First-principles data

| crystal | space group | case | method | remark | result | experiment |
|---|---|---|---|---|---|---|
| InOF | P21/c | - | HSE06 | doubtful | atomic volume 12.6 Å³/atom | InOF (Fddd): volume = 12.48 Å³/atom (diffraction) |
| RuCaO4 | I41/a | under biaxial strain of +1% in the (001) plane | HSE06 | - | lattice parameter along the a axis 5.257 Å; lattice parameter c 11.48 Å; theoretical density 4.293 g/cc; ⟨dNN⟩ 1.880 Å; shortest O–neighbor distance in the first coordination shell 1.761 Å; d_max from O to its first coordination shell 1.761 Å | - |
| GaYLaGe | Amm2 | - | MACE-MPA-0 (machine-learned potential) | - | atomic volume 25.4 Å³/atom | - |
| CaSrNCl | P-6m2 | - | PET-MAD-S 1.6 (machine-learned potential) | - | Debye temperature derived from elastic moduli 379.2 K | - |